{"formula": "Zn₂MgSe₃", "sg": "P3m1", "xc": "MACE-MPA-0 (machine-learned potential)", "polycrystalline shear modulus in the Voigt-Reuss-Hill approximation [GPa]": 22.12, "aggregate Young's modulus Y (VRH) [GPa]": 58.19, "elastic stiffness coefficient c11 [GPa]": 88.96, "elastic stiffness coefficient c12 [GPa]": 37.64, "elastic stiffness coefficient c13 [GPa]": 30.70, "elastic stiffness coefficient c33 [GPa]": 96.24}
{"formula": "V₂Cd₂CaO₇", "sg": "Cmc2₁", "xc": "r²SCAN", "maximum spin magnetic moment on a single atom [μB]": 0.980}
{"formula": "NbTaAgNaO₆", "sg": "R3", "xc": "PBEsol", "crystallographic density D_x [g/cm^3]": 6.393, "average distance from each atom to its closest neighbor [Å]": 2.003, "a-axis length [Å]": 5.345, "c-axis lattice parameter [Å]": 15.77, "⟨d⟩ from the Ag site to its 6 NNs [Å]": 2.445}
{"formula": "ordered Hg₀.₅Zn₀.₅Se", "sg": "P3m1", "xc": "Stillinger-Weber (force field)", "elastic stiffness coefficient c44 [GPa]": 17.94}
{"formula": "AlGa₂In₃N₆", "sg": "Cm", "case": "-0.5% uniaxial strain parallel to [001]", "xc": "LDA", "hole effective mass m_h* harmonically averaged over directions [m_e]": 0.271}
{"formula": "CrRuCN", "sg": "P6₃mc", "case": "at p = 7.5 GPa", "xc": "LDA", "computed E_gap [eV]": 0.0}
{"formula": "Zr3CN2", "sg": "C2/m", "xc": "PET-OMAD-S (machine-learned potential)", "remark": "without LO-TO splitting", "ω_max(Γ) [cm-1]": 589}
{"formula": "AgKBr₂", "sg": "P3̄m1", "xc": "r²SCAN", "hole effective mass m_h* harmonically averaged over directions [m_e]": 1.165}
{"formula": "SnCu₃CdSiO₈", "sg": "R3m", "case": "(0001) plane strained biaxially by -3%", "xc": "PBEsol", "lattice strain Δd/d_0 of the (0001) planes [%]": 3.983}
{"formula": "Ti6C5", "sg": "C2/m", "xc": "PET-OMAD-S (machine-learned potential)", "polycrystalline shear modulus in the Voigt-Reuss-Hill approximation [GPa]": 149.9, "aggregate Young's modulus Y (VRH) [GPa]": 356.6, "isotropic Poisson ratio (VRH)": 0.189, "polycrystalline longitudinal sound velocity [km s⁻¹]": 9.004, "polycrystalline shear wave velocity [km s⁻¹]": 5.576, "Debye temperature from elastic constants [K]": 826.4}
{"formula": "Sn₇Pt₃", "sg": "Im3̄m", "xc": "PBEsol", "average volume per atom [A^3/atom]": 22}
{"formula": "TaHfSi", "sg": "P3212", "xc": "r²SCAN", "computed E_gap [eV]": 0.0}
{"formula": "BaAu4Bi2", "sg": "R-3m", "case": "+1% biaxial strain in the (0001) plane", "xc": "PBE", "a-axis length [Å]": 4.980, "c-axis lattice parameter [Å]": 27.70, "crystallographic density D_x [g/cm^3]": 11.25, "average distance from each atom to its closest neighbor [Å]": 2.989, "distance from bismuth to the closest atom in its first coordination shell [Å]": 2.874, "maximum distance from Bi to its first-shell neighbors [Å]": 3.029}
{"formula": "Ge₁₁C", "sg": "P3m1", "xc": "r²SCAN", "average volume per atom [A^3/atom]": 21}
{"formula": "Li₆PBi", "sg": "P6̄m2", "xc": "PET-OMAD-S (machine-learned potential)", "remark": "without LO-TO splitting", "ω_max(Γ) [cm-1]": 477}
{"formula": "CuS", "sg": "P4₂/mmc", "case": "(001) plane strained biaxially by +3%", "xc": "PBEsol", "density of states within about 0.2 eV of the Fermi energy [states/eV per atom]": 0.383, "Fermi-surface average of v_F [10⁵ m/s]": 6.425, "E(ε) − E(0) [meV atom⁻¹]": 8.564}
{"formula": "PdNiAg2", "sg": "Pmmm", "case": "spins alternating (010) planes", "xc": "PBE", "average volume per atom [A^3/atom]": 15}
{"formula": "In₃B₂P₃Sb₂", "sg": "R3m", "case": "at p = 4 GPa", "xc": "r²SCAN+D4", "density of states within about 0.2 eV of the Fermi energy [states/eV per atom]": 0.245}
{"formula": "Ni", "sg": "Fm3̄m", "case": "+1.6% uniaxial strain parallel to [001]", "xc": "PBE", "computed E_gap [eV]": 0.0, "measured": "unstrained Ni (Fm-3m): band gap = 0 eV (a metal, no gap)"}
{"formula": "SnTiCd₂O₆", "sg": "R3", "case": "+2% (0001) biaxial strain, out-of-plane dimension fixed", "xc": "PET-OMAD-S (machine-learned potential)", "E(ε) − E(0) [meV atom⁻¹]": 11.83, "direction-averaged in-plane stress σ_ip (positive for tension) [GPa]": 7.291}
{"formula": "ordered Mg₀.₅Zn₀.₅O", "sg": "P4/mmm", "xc": "HSE06@PBE", "computed lowest direct bandgap [eV]": 4.557, "measured": "Mg0.5Zn0.5O (alloy, P63mc): band gap = 4.5 eV (film)"}
{"formula": "NiAs-type CrTe", "sg": "P63/mmc", "case": "spins ferromagnetic", "xc": "LDA", "density of states within about 0.4 eV of the Fermi energy [states/eV per atom]": 0.659, "spin polarisation near the Fermi level [%]": 42.16, "maximum spin magnetic moment on a single atom [μB]": 3.272, "measured": "CrTe (NiAs type, P63/mmc): ordered moment = 2.45 μB (for Cr)"}
{"formula": "ordered ZrGe₀.₅Si₀.₅O₄", "sg": "I4̄", "case": "-3% uniaxial strain parallel to [100]", "xc": "LDA", "computed lowest direct bandgap [eV]": 4.301}
{"formula": "Ga4Se3S", "sg": "P3m1", "xc": "HSE06", "computed lowest direct bandgap [eV]": 1.795}
{"formula": "CuSnO₂", "sg": "Pm", "case": "at p = 1.5 GPa", "xc": "rev-vdW-DF2", "density of states within about 0.2 eV of the Fermi energy [states/eV per atom]": 0.283, "Fermi-surface average of v_F [10⁵ m/s]": 3.694}
{"formula": "Al₂Ga₃InN₆", "sg": "P3m1", "xc": "PET-MAD-S 1.6 (machine-learned potential)", "bulk elastic modulus [GPa]": 182}
{"formula": "B3 ZnO", "case": "(111) plane strained biaxially by -1.5%", "xc": "PET-OMat-S (machine-learned potential)", "E(ε) − E(0) [meV atom⁻¹]": 3.978, "direction-averaged in-plane stress σ_ip (positive for tension) [GPa]": -3.479}
{"formula": "C", "sg": "Fd-3m", "case": "-1.5% biaxial strain in the (001) plane, other dimensions held", "xc": "HSE06+D4", "computed lowest direct bandgap [eV]": 6.908, "measured": "unstrained C (Fd-3m): smallest direct gap = 7.3 eV (ultraviolet reflectance with Kramers-Kronig analysis)"}
{"formula": "ZrHf₂Se₆", "sg": "P3̄m1", "xc": "SevenNet-0+D3(BJ) (machine-learned potential)", "lowest zone-centre optic mode frequency (negative when imaginary) [cm-1]": 18.75}
{"formula": "CuMnB₈", "sg": "C2/m", "case": "at p = 6 GPa", "xc": "PBEsol", "average volume per atom [A^3/atom]": 8}
{"formula": "tetragonal Ruddlesden-Popper Sr3Hf2O7", "sg": "I4/mmm", "xc": "PBE", "computed lowest direct bandgap [eV]": 3.892}
{"formula": "Bi₃Al₂In", "sg": "P3m1", "xc": "PBE", "lowest zone-centre optic mode frequency (negative when imaginary) [cm-1]": 22.76}